Computed values

HSE predicts that Li<sub>4</sub>O<sub>12</sub>Ti<sub>5</sub> [C2/c, monoclinic] has a calculated band gap E<sub>g</sub> of 4.43 eV. Experimentally, Li4O12Ti5 (alloy, Fd-3m) has a band gap of 3.14 eV (film, 295 K, spectroscopic ellipsometry).

HSE predicts that HgInPSe [Pmn2<sub>1</sub>, orthorhombic] has a calculated band gap E<sub>g</sub> of 0.66 eV.

GW (G0W0 from r2SCAN) gives Ra<sub>3</sub>SeSi<sub>3</sub>Sn [Cc, monoclinic] (start: r²SCAN) a calculated band gap E<sub>g</sub> of 1.56 eV.

GW (G0W0 from r2SCAN) predicts that B9C2N9 [R3m] has a calculated band gap E<sub>g</sub> of 5.83 eV.

r²SCAN gives C14 Laves phase ScTc<sub>2</sub> [P6<sub>3</sub>/mmc, hexagonal] a calculated band gap E<sub>g</sub> of 0.00 eV. In experiments on it, the band gap is 0 eV (a metal, no gap).

r2SCAN0 predicts that LiSr15(O2)16 [Cm] has a calculated band gap E<sub>g</sub> of 2.85 eV.

r²SCAN predicts that B33 HfNi [Cmcm] has a calculated band gap E<sub>g</sub> of 0.00 eV.

r²SCAN predicts that Mg3Zr2S5 [P63/mmc] has a calculated band gap E<sub>g</sub> of 0.00 eV.